* CoBaTe2O8(100) surface in C2/m, #12, film thickness 12.7 Å: r2SCAN+rVV10 (remark: doubtful: it includes the strain energy of another functional's geometry) surface energy γ 0.51 J/m^2
* TiZrSe4 in P2/m, #10, Ce_Zr center, sublattice concentration 1/4: r2SCAN (remark: doubtful: it includes the strain energy of another functional's geometry) energy of substitution -0.19 eV
* Au2RhY in P4/mmm, #123, neutral V_Rh center, 32-atom supercell, elemental reference states: HSE06 (remark: doubtful: it includes the strain energy of another functional's geometry) formation energy 1.85 eV
* TiCuGe in Pnma, #62, As_Ge center, dopant: As, 12.5%: HISS near-Fermi-level density of states (DOS, window half-width ≈ 0.4 eV) 0.403 states/eV per atom
* Ru3LaBa4O12 in C2/m, #12: r2SCAN a-axis length 10.27 Å, unit-cell parameter b 5.926 Å, unit-cell parameter c 10.78 Å; vs measured: a = 10.263, b = 5.936, c = 29.852 Å (powder X-ray diffraction, on the paper's own axes)
* Ga2FeTa6 in P-62m, #189: MS-B86bl near-Fermi-level density of states (DOS, window half-width ≈ 0.4 eV) 0.603 states/eV per atom
* titanium (Ti) in R-3m, #166, (11-20) face, film thickness 5.8 Å: LDA (remark: doubtful: it includes the strain energy of another functional's geometry) surface energy γ 2.14 J/m^2; vs measured: Ti (phase not stated): mean surface energy 1.7 J/m² (high temperature, printed temperature unit doubtful)
* silver metavanadate (AgVO3) in P1, #1, Hg_Ag center (site 2 of 4), sublattice concentration 1/8: r2SCAN+D3(BJ)-ATM (remark: doubtful: it includes the strain energy of another functional's geometry) energy of substitution 0.77 eV
* pentatantalum trisilicide (Ta5Si3) in Fmmm, #69, Zn_Si center (9-fold site), sublattice concentration 1/12: MACE-MPA-0 (machine-learned potential) energy of substitution 1.71 eV
* SrGeV2O8 in P-3, #147, neutral Vac_V center, 36-atom supercell, elemental reference states: r2SCAN formation energy 12.45 eV
* CaLa9Y2 in P4/mmm, neutral Y vacancy, 24-atom cell: r2SCAN near-Fermi-level density of states (DOS, window half-width ≈ 0.4 eV) 1.426 states/eV per atom
* CoRu7(11-20) surface in P-6m2, #187, film thickness 6.7 Å: PBEsol total magnetic moment per atom 0.17 μB per atom
* MoW4Ta in P-3m1, #164, neutral W_Ta center, supercell size: 36 atoms: r2SCAN mean outward relaxation of the nearest neighbours around the defect -0.018 Å, greatest distance moved by any host atom 0.018 Å
* Ti5V3C2N2 in Cm: optB88-vdW near-Fermi-level density of states (DOS, window half-width ≈ 0.4 eV) 0.604 states/eV per atom
* Sc3In2GaN6 in Pm, Cd substituting for Sc (site 3 of 3), 1 in 12: LDA (remark: doubtful: it includes the strain energy of another functional's geometry) energy of substitution 6.27 eV
* AlZnAg2Y4(10-10) surface in R-3m, #166, film thickness 5.8 Å: r2SCAN+SOC (remark: doubtful: it includes the strain energy of another functional's geometry) surface energy γ 1.23 J/m^2
* TaSn3S8 in C2/m, As substituting for S (site 3 of 4), 1 in 24: r2SCAN+D3(BJ) near-Fermi-level density of states (DOS, window half-width ≈ 0.4 eV) 0.158 states/eV per atom
* NbRu5Al4 in P4/mmm: SevenNet-l3i5 (machine-learned potential) average volume per atom 14.2 Å³/atom
* FePt4 in R-3m: r2SCAN computed band gap 0.00 eV
* ScK2SbTe4 in P2/m, #10: PBEsol heat of formation -0.88 eV per atom
* AlGa5P3As3 in P3m1, #156, Hg_Ga center (site 1 of 5), sublattice concentration 1/15: PBEsol energy of substitution 1.49 eV
* Ga5InTe3Se3, neutral Se_Te center (site 1 of 3) in a sheet, supercell size: 36 atoms: LDA ionization potential 5.41 eV
* BiTlRbCs in Imm2, #44: PBEsol bulk modulus B 12 GPa
* PtNi3GeSi3 in R3, Al substituting for Ge, 1 in 4: SG4 (remark: doubtful: it includes the strain energy of another functional's geometry) energy of substitution -1.27 eV